First-principles data

Q: What does PET-OMAD-S (machine-learned potential) give for orthorhombic V₃W₃Mo₂ (#71)?
A: The volume is 14.5 Å³/atom.

Q: What does PET-OMat-S (machine-learned potential) give for monoclinic Co₃NiB₄ (#6)?
A: The volume is 7.8 Å³/atom.

Q: What does DFT (PBEsol) give for monoclinic Gd₂OS₂ (#14)?
A: The volume is 19.3 Å³/atom.
In the lab, Gd2OS2 (P21/c) shows a volume of 19.89 Å³/atom (293 K, diffraction).

Task: estimate the r2SCAN meta-GGA result for monoclinic YScTa₂Ir₄Sb₃P (#6).
Answer: volume 20.3 Å³/atom